Calculated properties

Sr substituting for K in KBi2 [I41/amd] (under +3.6% of biaxial strain in the (001) plane, 1 in 8) was studied in DFT (r2SCAN) (remark: doubtful), where its density of states within about 0.4 eV of the Fermi level equals 0.442 states/eV per atom. trigonal HfTe2 [P-3m1] was studied in vdW-DF2, where its density of states within about 0.4 eV of the Fermi level equals 0.263 states/eV per atom. Cd substituting for Sb in Ti3Sb [Pm-3n] (12.5% Cd) was studied in optB86b-vdW (remark: doubtful: the average over energy may be far from the value at the Fermi level itself, and can even change the other way), where its density of states within about 0.4 eV of the Fermi level equals 1.502 states/eV per atom. Within DFT (r2SCAN), monoclinic ZrTiV2Co4Si4 [Pm] is found to have a density of states within about 0.4 eV of the Fermi level of 0.732 states/eV per atom. A neutral N vacancy in Zr2CN [P4/mmm] (32-atom cell) was studied in DFT-PBEsol, where its density of states within about 0.4 eV of the Fermi level equals 0.248 states/eV per atom. The neutral Rh_Cu defect (site 1 of 2) in hexagonal RhPtCu6 [P-6m2] (24-atom simulation cell) was studied in DFT-PBEsol, where its density of states within about 0.4 eV of the Fermi level equals 0.713 states/eV per atom. Within vdW-DF-cx, a neutral Cs vacancy in CsTiF3 [Pm-3m] (40-atom cell) (remark: doubtful) is found to have a density of states within about 0.4 eV of the Fermi level of 0.585 states/eV per atom and a spin polarisation near the Fermi level of 99.99 %. In experiments on HfN (Fm-3m), the plasma energy is 8.09 eV (film, 295 K, Drude-Lorentz fit to published optical spectra). Within DFT-PBEsol, orthorhombic HfN [Immm] is found to have a density of states within about 0.4 eV of the Fermi level of 0.295 states/eV per atom, a Drude plasma energy (mean over directions) of 9.384 eV and a resistivity times mean free path, ρλ (mean over directions) of 6.439 10⁻¹⁶ Ω m². Within rev-vdW-DF2, Ga substituting for W in WTaSe3Te [P3m1] (1 in 4) is found to have a density of states within about 0.4 eV of the Fermi level of 0.544 states/eV per atom. A neutral Ti-on-Hf antisite in HfTiC2 [R-3m] (28-atom cell) was studied in DFT (LDA), where its density of states within about 0.4 eV of the Fermi level equals 0.162 states/eV per atom. Within DFT-PBEsol, the neutral Va_Al defect (next to 6 Al, 4 Cu and 1 Ni) in trigonal CoNiCu2Al6 [P3m1] (30-atom simulation cell) is found to have a density of states within about 0.4 eV of the Fermi level of 0.327 states/eV per atom. Sb substituting for Nb in NbWS3Te [P3m1] (1 in 4) was studied in rev-vdW-DF2 (remark: doubtful), where its density of states within about 0.4 eV of the Fermi level equals 0.364 states/eV per atom.